Computed values

r2SCAN+rVV10 gives PtSSn (space group #29) a net magnetic moment μ of 0.00 μB per atom.

r2SCAN gives Ba(OH)2·H2O (space group Pmc21) a net magnetic moment μ of 0.00 μB per atom.

r2SCAN+rVV10 gives Mn6P2Se3 (space group R-3m) a net magnetic moment μ of 0.00 μB per atom.

r2SCAN+rVV10 gives AgF6Pd (space group #2) (remark: the magnetic order is undecided) a net magnetic moment μ of 0.00 μB per atom.

r2SCANh predicts that Ba2CuO2Cl (space group R-3m) has a net magnetic moment μ of 0.00 μB per atom.

HSE06 predicts that B2CsFO3 (space group #143) has a net magnetic moment μ of 0.00 μB per atom.

r2SCAN+U predicts that FeLi2Lu2O5 (space group #11) has a net magnetic moment μ of 0.00 μB per atom.

r2SCAN+rVV10 predicts that C6Cs2N6RuZn (space group #225) has a net magnetic moment μ of 0.00 μB per atom.

PBE predicts that RbAuO (space group I4/mmm) has a net magnetic moment μ of 0.00 μB per atom.

PBE gives CoGdO2 (space group #166) a net magnetic moment μ of 0.00 μB per atom.

r2SCAN predicts that Cl6Cs2Sb (space group #12) has a net magnetic moment μ of 0.00 μB per atom.

r2SCAN+rVV10 predicts that Br5Cs2Pt (space group #123) has a net magnetic moment μ of 0.00 μB per atom.

r2SCAN predicts that GdAgSb2 (space group P4/nmm) has a net magnetic moment μ of 0.00 μB per atom.

r2SCAN+rVV10 predicts that CsO6OsTe (space group #91) has a net magnetic moment μ of 0.33 μB per atom.

PBE gives Al4C5Hf2 (space group #166) a net magnetic moment μ of 0.00 μB per atom.

r2SCAN+rVV10 gives ordered KTa0.5Nb0.5Se3 (space group #8) a net magnetic moment μ of 0.00 μB per atom.

r2SCAN predicts that LiY3Zn2Bi4 (space group P63/mmc) has a net magnetic moment μ of 0.00 μB per atom.

r2SCAN+U predicts that F5Fe3O2 (space group #9) has a net magnetic moment μ of 0.00 μB per atom.

r2SCAN+rVV10 predicts that CsAuBiAs (space group Cmc21) has a net magnetic moment μ of 0.00 μB per atom.

HSE06 predicts that SrAu2ThO4 (space group P2/m) has a net magnetic moment μ of 0.00 μB per atom.

r2SCAN predicts that BiPd2Y5 (space group #140) has a net magnetic moment μ of 0.00 μB per atom.

r2SCAN+rVV10 predicts that HfOSe (space group #198) has a net magnetic moment μ of 0.00 μB per atom.

r2SCAN gives CoMnO5Sr2 (space group #8) a net magnetic moment μ of 0.00 μB per atom.

PBE gives double perovskite La2MgMnO6 a net magnetic moment μ of 0.00 μB per atom.

r2SCAN+rVV10 gives Eu2NO3P (space group #164) a net magnetic moment μ of 2.00 μB per atom.

r2SCAN gives B6Nb2W (space group #191) a net magnetic moment μ of 0.00 μB per atom.

r2SCAN+U predicts that CoCu2O5Si (space group #12) has a net magnetic moment μ of 0.00 μB per atom.

HSE06 predicts that O6Ra2Sr (space group #71) has a net magnetic moment μ of 0.00 μB per atom.

r2SCAN predicts that AgF4Li (space group #140) has a net magnetic moment μ of 0.00 μB per atom.

r2SCAN+D4 gives Au3TeI (space group R3m) a net magnetic moment μ of 0.00 μB per atom.

r2SCAN+rVV10 gives trirutile-type manganese antimonate a net magnetic moment μ of 0.00 μB per atom. Experimentally, MnSb2O6 (trigonal chiral layered, P321) has a saturation moment per atom of 0.5444 μB (powder, in a saturating field, 2.4 K, pulsed-field magnetisation).

PBE predicts that caesium lithium tungstate (space group #82) has a net magnetic moment μ of 0.00 μB per atom.